Computed values

cementite (Fe3C) (Pnma); r2SCAN0; μ_spin(Fe): 3.26 Bohr magnetons
1T-ZrSe2; HSE06; lattice constant a: 3.790 Å; cell length c: 6.790 Å [lab value: a = 3.771, c = 6.148 Å (CdI2 type)]
orthorhombic CsPbBr3 (Pnma); BLYP (remark: of the electrons alone, at long wavelengths); refractive index: 2.00; birefringence Δn: 0.0153
monoclinic K3YF6; revPBE+D3; calculated Eg (direct): 6.87 eV
half-Heusler HfCoSb; OFR2; mean atomic volume: 18 Å3/atom
demicheleite-(Br) (BiSBr); MS2; calculated Eg (direct): 2.28 eV [lab value: BiSBr (Pnma): smallest direct gap = 2.03 eV (film, photothermal deflection spectroscopy)]
skutterudite CoAs3; r2SCAN0; formation enthalpy: -0.2 eV per atom
δ-MoN (#186); r²SCAN; mean atomic volume: 10 Å3/atom [lab value: volume = 10.01 Å³/atom (diffraction)]
InAlP2 (I-42d), on the r2SCAN structure; G0W0@HSE06; calculated VBM–CBM gap: 2.7 eV [lab value: Al0.5In0.5P (alloy, F-43m): smallest direct gap = 2.61 eV (film, 6e+17 carriers per cm³, p-type cladding layer in laser structure, photoreflectance)]
inverse spinel MgIn2S4 (#74); revTPSS; bulk elastic modulus: 70 GPa
Hf3Si2 (#127); r2SCAN-L; mean atomic volume: 18 Å3/atom
PbVO2(SeO3)F (#61); r2SCAN0; formation enthalpy: -1.8 eV per atom
α-MnAs; PBE+D3; lattice constant a: 3.609 Å; cell length c: 5.312 Å [lab value: a = 3.72 Å (hP4)]
Ce6Si4S17 (#2); r2SCAN+rVV10; formation enthalpy: -1.7 eV per atom
RbAg2SbS4 (P3221); HSEsol; calculated Eg (direct): 1.84 eV
antiferroelectric KCN; BEEF-vdW (remark: in the model cell's axes, which needn't be the real crystal's); c11: 26.0 GPa; c12: 4.1 GPa; c13: 17.2 GPa; c33: 37.3 GPa; c44: 2.0 GPa; c66: 4.8 GPa
B2 ScAg; vdW-DF-cx; lattice constant a: 3.386 Å [lab value: a = 3.412 Å (CsCl type, 298 K)]
LiTi2O4 spinel; B3LYP; lattice constant a: 8.485 Å [lab value: a = 8.391 Å (diffraction)]
Li2ZrF6 (P-31m); optB88-vdW; lattice constant a: 4.983 Å; cell length c: 4.664 Å [lab value: a = 4.98, c = 4.66 Å]
CdSiP2 (I-42d); PBE0; c33: 112 GPa; c44: 59.0 GPa; c66: 55.6 GPa
CuAl2-type Mn2B; RPBE; formation enthalpy: -0.4 eV per atom [lab value: formation enthalpy = -91.6 kJ/mol (tetragonal, 298 K)]
hcp Ru (#194); vdW-DF-cx; modulus of elasticity in shear (isotropic): 213 GPa; isotropic Young's modulus: 530 GPa; Poisson's ratio (polycrystalline average): 0.243; c11: 620 GPa; c12: 202 GPa; c13: 188 GPa [lab value: shear modulus = 173 GPa (hcp), Young's modulus = 413.8 GPa (hcp), Poisson's ratio = 0.25 (hcp), C11 = 562.6 GPa (hcp), C12 = 188 GPa (hcp, 300 K), C13 = 168 GPa (hcp, 300 K)]
B1 RbBr; rev-vdW-DF2; P-wave velocity: 2.67 km s⁻¹; shear-wave speed: 1.46 km s⁻¹; T_Debye: 132 K [lab value: longitudinal speed of sound = 2.59 km/s (at 298 K), transverse speed of sound = 1.382 km/s (NaCl structure, polycrystal, derived from elastic constants and density, VRH average), Debye temperature = 130 K (measured at about half the Debye temperature)]
Yb2CdS4 (Fd-3m); PBE0; mean atomic volume: 25 Å3/atom [lab value: volume = 24.24 Å³/atom (diffraction)]